Calculated properties

| crystal | space group | case | functional | remark | room-temperature resistivity [uOhm cm] | experimental value |
|---|---|---|---|---|---|---|
| Nb4InGaC2 | P-6m2 | - | DFT (PBEsol) | - | 23.7 | - |
| Sr-Zn-Al compound SrZn₂Al₂ | P4/mmm, no. 123 | - | DFT (r2SCAN) | - | 11.4 | - |
| La-Ir-Cu compound La₂Ir₂Cu | Immm, no. 71 | - | DFT (r2SCAN) | - | 44.4 | - |
| Ca-Ag-Ga compound CaAg₅Ga | I4̄m2, no. 119 | - | DFT (r2SCAN) | - | 21.6 | - |
| La-Ag-In compound La₂AgIn₃ | P3m1, no. 156 | - | DFT (PBEsol) | doubtful | 44.5 | - |
| Ba-Ir-Ni-Au compound BaIrNiAu | R3m, no. 160 | same cell size and shape as BaIrNiCu | DFT (r2SCAN) | - | 18.6 | - |
| palladium silver silicide (Pd₅AgSi) | P4/mmm, no. 123 | - | DFT (PBEsol) | - | 6.3 | - |
| Ta-Cu compound TaCu₂ | P6/mmm, no. 191 | - | DFT (PBEsol) | - | 11.3 | - |
| zirconium vanadium carbide (ZrVC) | C2/m, no. 12 | same cell size and shape as ZrTiC | DFT (PBEsol) | - | 60.9 | - |
| Zn-Zr-Ru-Rh compound ZnZrRuRh | F4̄3m, no. 216 | - | DFT (PBEsol) | - | 17.4 | - |
| Co-Cu-Al compound CoCuAl₂ | Pmc2₁, no. 26 | - | DFT (PBEsol) | - | 16.4 | - |
| Au-Cu-Sn compound Au₂CuSn | R3m, no. 160 | - | DFT (PBEsol) | - | 12.7 | - |
| PtAuZn | I4mm | - | DFT (r2SCAN) | - | 5.2 | - |
| tungsten titanium germanide (WTiGe₂) | P6̄m2, no. 187 | - | DFT (r2SCAN) | - | 19.9 | - |
| Zn3Al | I4/mmm | - | DFT (PBEsol) | - | 4.2 | - |
| Mg-Y-Ag-Cu compound MgYAgCu | F4̄3m, no. 216 | - | DFT (r2SCAN) | doubtful: two programs disagree under PBEsol | 25.7 | - |
| cobalt zinc germanide (Co₂ZnGe₂) | P3̄m1, no. 164 | - | DFT (PBEsol) | - | 17.8 | - |
| Nb-Pt-Au compound Nb₂PtAu | P4/mmm, no. 123 | - | DFT (PBEsol) | - | 13.5 | - |
| ScAuCu | Cmcm | - | DFT (PBEsol) | - | 14.8 | - |
| ThSi2-type barium digermanide | - | - | DFT (r2SCAN) | - | 114.3 | - |
| titanium niobium tungsten nitride (TiNb₂WN₄) | P3m1, no. 156 | - | DFT (PBEsol) | doubtful | 64.1 | - |
| Nb-Ta compound Nb₅Ta₂ | R3̄m, no. 166 | - | DFT (PBEsol) | - | 19.3 | - |
| hafnium indium carbide (Hf₂InC) | R3m, no. 160 | - | DFT (r2SCAN) | - | 12.5 | Hf2InC (P63/mmc): resistivity 20 μΩ cm (polycrystal, 295 K) |
| Ca3InO | Pm-3m | - | DFT (PBEsol) | - | 43.5 | - |
| V-Ru compound V₃Ru | Cmcm, no. 63 | - | DFT (PBEsol) | - | 9.7 | - |
| Ca2Rh3Co2B4 | Fmmm | - | DFT (r2SCAN) | - | 35.0 | - |
| Ta-W-Nb compound TaW₂Nb | Pm, no. 6 | same cell size and shape as TaW₂Mo | DFT (PBEsol) | - | 5.1 | - |
| ScTaC2 | R-3m | - | DFT (PBEsol) | - | 16.0 | - |
| BaSrCu2Ga2 | P-3m1 | - | DFT (PBEsol) | - | 37.5 | - |
| Sc-Ti-Cu-Al compound ScTiCu₄Al₂ | P4/mmm, no. 123 | - | DFT (PBEsol) | - | 13.7 | - |
| La-W-Al compound LaW₂Al₄ | I4/mmm, no. 139 | - | DFT (r2SCAN) | - | 31.2 | - |
| Zr-Nb-Ir compound Zr₃Nb₃Ir₂ | Pmm2, no. 25 | same cell size and shape as Ti₃Nb₃Ir₂ | DFT (r2SCAN) | - | 29.2 | - |